Computed values

At the MACE-MPA-0 (machine-learned potential) level, TaAs2 (I4/mmm) shows a second-order elastic constant C44 of 88.41 GPa, a νH of 0.241, a polycrystalline longitudinal sound velocity of 5.137 km/s, a speed of sound (shear waves, polycrystal) of 3.002 km/s and a Debye temperature (elastic) of 385.6 K. According to PET-OMAD-S (machine-learned potential), D022 VAl3 (#139) has a second-order elastic constant C44 of 90.75 GPa, a νH of 0.187, a polycrystalline longitudinal sound velocity of 7.881 km/s, a speed of sound (shear waves, polycrystal) of 4.892 km/s and a Debye temperature (elastic) of 660.1 K. According to PET-MAD-S 1.6 (machine-learned potential), MgGeN2 (R3m) has a second-order elastic constant C44 of 64.26 GPa, a νH of 0.251, a polycrystalline longitudinal sound velocity of 7.491 km/s, a speed of sound (shear waves, polycrystal) of 4.321 km/s and a Debye temperature (elastic) of 624.9 K. Experiment gives MoC (hexagonal) a Poisson's ratio of 0.204. Experiment gives MoC (phase not stated) a Debye temperature of 620 K. According to PET-OMAD-S (machine-learned potential), WC-type MoC has a second-order elastic constant C44 of 210.7 GPa, a νH of 0.231, a polycrystalline longitudinal sound velocity of 8.293 km/s, a speed of sound (shear waves, polycrystal) of 4.905 km/s and a Debye temperature (elastic) of 746.9 K. At the PET-OMAD-S (machine-learned potential) level, L10 PtZn (#123) (at p = 5 GPa) shows a second-order elastic constant C44 of 92.03 GPa, a νH of 0.342, a polycrystalline longitudinal sound velocity of 4.430 km/s, a speed of sound (shear waves, polycrystal) of 2.169 km/s and a Debye temperature (elastic) of 303.9 K. At the GGA-PBEsol level, CsCl-type ZrRu shows a second-order elastic constant C44 of 67.83 GPa, an orientationally averaged unscreened plasma frequency of 4.962 eV, a ρ × λ (directional average) of 15.69 10⁻¹⁶ Ω m², a νH of 0.313, a polycrystalline longitudinal sound velocity of 5.745 km/s and a speed of sound (shear waves, polycrystal) of 2.996 km/s. In experiments on ZrN (Fm-3m), the C44 is 138 GPa (rock salt), the Poisson's ratio is 0.25 and the Debye temperature is 515 K (calorimetric, heat capacity). At the DFT-LDA level, rock-salt ZrN (#225) shows a second-order elastic constant C44 of 124.5 GPa, a νH of 0.256, a polycrystalline longitudinal sound velocity of 8.183 km/s, a speed of sound (shear waves, polycrystal) of 4.683 km/s and a Debye temperature (elastic) of 684.6 K. At the PET-OMat-S (machine-learned potential) level, InAl2P2As (#156) shows a second-order elastic constant C44 of 33.63 GPa, a νH of 0.268, an empirically estimated Vickers hardness of 5.683 GPa, a polycrystalline longitudinal sound velocity of 5.745 km/s, a speed of sound (shear waves, polycrystal) of 3.234 km/s and a Debye temperature (elastic) of 373.9 K. At the PET-OMAD-S (machine-learned potential) level, NaYS2 (#166) (at p = 1 GPa) shows a second-order elastic constant C44 of 35.16 GPa, a νH of 0.232, a polycrystalline longitudinal sound velocity of 5.527 km/s, a speed of sound (shear waves, polycrystal) of 3.263 km/s and a Debye temperature (elastic) of 386.1 K. Experiment gives SrSi2 (P4332) a Debye temperature of 380 K (polycrystal, from elastic constants, quoted from Hashimoto et al.). At the PET-OMAD-S (machine-learned potential) level, SrSi2 (#166) shows a second-order elastic constant C44 of 40.76 GPa, a νH of 0.214, a polycrystalline longitudinal sound velocity of 5.737 km/s, a speed of sound (shear waves, polycrystal) of 3.462 km/s and a Debye temperature (elastic) of 394.0 K. According to PET-OMAD-S (machine-learned potential), PbAs2O6 (P-31m) has a second-order elastic constant C44 of 42.01 GPa, a νH of 0.299, a polycrystalline longitudinal sound velocity of 5.425 km/s, a speed of sound (shear waves, polycrystal) of 2.905 km/s and a Debye temperature (elastic) of 411.2 K. According to GGA-PBEsol, Li2SiN2 (#139) has a second-order elastic constant C44 of -4.74 GPa.